First-principles data

compound & symmetry & functional & remark & result & experimental value \\
\hline
ScAgS$_2$ & P3m1, trigonal & DFT (PBEsol) & - & computed minimum direct energy gap 1.888 eV & - \\
B2 RuGa & Pm-3m & PET-OMAD-S (machine-learned potential) & - & longitudinal wave velocity of the polycrystalline aggregate 5.537 km s⁻¹; transverse elastic wave velocity in the polycrystal 2.903 km s⁻¹; θ$_D$ from elastic constants 407.6 K & - \\
Ga$_2$PSb & P3m1, trigonal & revPBE & doubtful: it includes the strain energy of another functional's geometry & formation energy -0.2 eV per atom & - \\
cristobalite-like BPO$_4$ & - & DFT (PBEsol) & - & unit cell dimension a 4.377 angstrom; unit cell dimension c 6.674 angstrom; calculated density 2.748 g/cc; mean nearest-neighbour distance 1.479 angstrom; minimum first-shell distance around O 1.467 angstrom; longest O–X distance (X = first-shell neighbor) 1.541 angstrom & a = 4.34, c = 6.65 Å (tetragonal, ordered low-cristobalite superstructure, 293 K, powder X-ray diffraction with LaB6 standard), density = 2.81 g/cm³ \\